Crystal & Symmetry & System & Theory & Remark & Result & measured \\
\hline
TaPd & P4/nmm & -3% (001) biaxial strain & EAM (force field) & doubtful: it relaxed to a cell whose proportions differ from the given one's by over 8% & V/N 16.9 Å³ per atom & - \\
MgHg2Se3 & P63mc & on the lattice of MgCd2Se3 & GW (G0W0@r²SCAN) & - & calculated band gap 0.56 eV & - \\
CoAuCu & P3m1 & +3% (11$\bar{2}$0) biaxial strain & WC & - & total magnetic moment per atom 0.58 μ_B/atom & - \\
NaAlSTe & I212121 & - & r2SCAN meta-GGA & - & electron effective mass m* 0.30 mₑ & - \\
RbMg$_4$Sb$_3$ & P4/mmm & - & WC & - & reciprocal of the direction-averaged inverse hole effective mass 0.509 mₑ & - \\
MgZn3S2Se2 & Pm & - & HISS & - & calculated band gap 3.42 eV & - \\
ordered MgIn$_{1.5}$Ga$_{0.5}$O$_4$ & R$\bar{3}$m & -1.2% (11$\bar{2}$0) biaxial strain & DFT (PBEsol) & - & frequency of the lowest Γ-point optical mode (negative values denote imaginary frequencies) 84.60 cm^-1; mean electronic dielectric constant ε$_∞$ 3.988; directionally averaged long-wavelength refractive index 1.997 & - \\
Fe5Al2 & R-3m & - & r²SCAN-L & - & total magnetic moment per atom 1.51 μ_B/atom & - \\
ScPb$_2$TaO$_6$ & Amm2 & - & r2SCAN meta-GGA & - & frequency of the lowest Γ-point optical mode (negative values denote imaginary frequencies) 45.83 cm^-1; directionally averaged lattice thermal conductivity κ$_L$ at 300 K 2.094 W/(m·K); isotropic average of the lattice thermal conductivity tensor at 300 K in the absence of isotopic disorder 2.095 W/(m·K) & - \\
KB$_2$NbO$_6$ & R$\bar{3}$ & - & DFT-LDA & - & calculated E$_g$ (direct) 2.503 eV & - \\
Ca$_5$B$_3$O$_9$F & Cm & under 8 GPa & CHGNet 0.3.0 (machine-learned potential) & - & V/N 11.9 Å³ per atom & Ca5B3O9F (Cm) at ambient pressure: volume 12.59 Å³/atom (diffraction) \\
SnBr$_4$ & P$\bar{4}$3m & with the lattice vectors of SnCl$_4$ & TASK & - & calculated E$_g$ (direct) 3.124 eV & - \\
Ga$_2$Al$_5$P$_4$Sb$_3$ & R3m & - & r²SCAN+rVV10 & - & formation energy -0.40 eV per atom & - \\
YAgHfS$_4$ & Imma & - & DFT (PBEsol) & - & formation energy -1.48 eV per atom & - \\
ordered Na$_{0.5}$Li$_{0.5}$CuS & Imm2 & - & optB88-vdW & - & formation energy -0.78 eV per atom & - \\
Li3NbS3Te & R3m & -2% biaxial strain in the (0001) plane & r2SCAN meta-GGA & without LO-TO splitting & highest optical phonon frequency at Γ 479 cm^-1 & - \\
defect chalcopyrite MnGa$_2$Se$_4$ & - & -1.2% (001) biaxial strain & PET-OMat-S (machine-learned potential) & - & strain-induced change in total energy 0.975 meV/atom; avg. in-plane stress (+ = tension) -0.511 GPa & - \\
ordered W$_{0.75}$Mo$_{0.25}$ & Pmm2 & - & DFT (PBEsol) & doubtful & density of electronic states g(E) within roughly 0.2 eV on either side of the Fermi level 0.362 states/eV per atom & - \\
TiMo$_2$Zr$_6$N$_3$ & C2/m & - & r²SCAN+D3(BJ)-ATM & - & formation energy -0.87 eV per atom & - \\
SrIn2 & I41/amd & - & r2SCAN meta-GGA & - & formation energy -0.52 eV per atom & - \\
VIr$_3$ & P6$_3$/mmc & - & PBEsol+DMFT & - & largest long-lived d-shell local moment in the paramagnetic state 0.070 μ_B; instantaneous d-shell moment (maximum over sites) 1.819 μ_B; quasiparticle mass enhancement 1.053 & - \\
ilmenite-type MnNiO$_3$ & - & -2% (0001) biaxial strain & HSE06 hybrid DFT & - & V/N 9.2 Å³ per atom & - \\
BiTaO$_4$ & Cm & - & DFT (PBEsol) & - & frequency of the lowest Γ-point optical mode (negative values denote imaginary frequencies) 84.75 cm^-1; mean electronic dielectric constant ε$_∞$ 5.313; directionally averaged long-wavelength refractive index 2.305 & - \\
beta-HfMo2O8 & C2/c & +3% uniaxial strain along [100], other dimensions held & r2SCAN meta-GGA & without LO-TO splitting & highest optical phonon frequency at Γ 1020 cm^-1 & - \\